crystal, space group, functional, result, measured
α-HO₂Sc, "Pnma, no. 62", HSE06, theoretical E_g (direct) 6.59 eV, -
alpha-Na₃PS₄, -, r²SCAN, theoretical E_g (direct) 2.68 eV, "band gap 4.05 eV (powder, UV-vis diffuse reflectance)"
cubic F₆K₂Si, -, r²SCAN, theoretical E_g (direct) 8.60 eV, "optical gap 9.6 eV (powder, 7.3 K, exciton peak in synchrotron VUV luminescence excitation spectrum)"
ClF₅Te, "P1, no. 1", HSE06, theoretical E_g (direct) 4.91 eV, -
TlScSe2, P63/mmc, HSE06+D3, theoretical E_g (direct) 1.99 eV; calculated density 6.87 g/cm³, -
Cd₂Cs₂O₃, "C2/m, no. 12", HSE06, theoretical E_g (direct) 2.33 eV, -
F₂Li₁₁O₁₂Ta₃, "C2/m, no. 12", HSE06, theoretical E_g (direct) 4.43 eV, -
TlCuRh2Se4, R3m, HSE06, theoretical E_g (direct) 0.89 eV, -
K₂Re₃Se₆, "C2/c, no. 15", HSE06, theoretical E_g (direct) 1.95 eV, -
Cd₄SiTe₆, "Cc, no. 9", HSE06, theoretical E_g (direct) 1.11 eV, -
Li₄S₃Zn, "Imm2, no. 44", r²SCAN, theoretical E_g (direct) 3.74 eV, -
Bi₂Ca₃O₁₂Pb₂, "R3̄, no. 148", r²SCAN+rVV10, theoretical E_g (direct) 1.75 eV, -
ZrRhSb, F-43m, HSE06, theoretical E_g (direct) 2.51 eV, -
LaYSe2S, P21/m, HSE06, theoretical E_g (direct) 2.46 eV, -
Al₂BaO₄, "P6₃22, no. 182", HSE06, theoretical E_g (direct) 5.77 eV, "Al2BaO4 (P63): optical gap 6.5 eV (roughly, at 10 K, by ultraviolet excitation spectroscopy, on a powder)"
ReSSe, "F4̄3m, no. 216", HSE06, theoretical E_g (direct) 1.67 eV, "ReSSe (alloy, P-1): optical gap 1.39 eV (exciton peak in optical absorption)"
Cs2LiYF6, Fm-3m, HSE06, theoretical E_g (direct) 9.65 eV, -
FORh, "P2₁/c, no. 14", r²SCAN, theoretical E_g (direct) 0.73 eV, -
CaMg₂S₃, "P3̄m1, no. 164", HSE06, theoretical E_g (direct) 4.53 eV, -
BiCo₃O₆, "P1, no. 1", r²SCAN+U, theoretical E_g (direct) 0.42 eV, -
B₂GeO₆Pb, "R3̄, no. 148", HSE06, theoretical E_g (direct) 6.03 eV, -
Mg₃Na₄O₁₀Sb₂, "P1, no. 1", r²SCAN, theoretical E_g (direct) 3.68 eV, -
AlCa₂F₇, "C2/m, no. 12", HSE06, theoretical E_g (direct) 9.05 eV, -
rocksalt MnO, "Fm3̄m, no. 225", r²SCANh, theoretical E_g (direct) 3.37 eV; calculated density 5.47 g/cm³, "density 5.37 g/cm³ (manganosite, cubic)"